| Formula | Symmetry | Method | Cell volume per atom [Å3/atom] | observed |
|---|---|---|---|---|
| S | P4/mmm | PBE | 17.2 | S (Fddd): volume = 25.78 Å³/atom (diffraction) |
| Ge2S3Se | P1 | r2SCAN | 25.3 | - |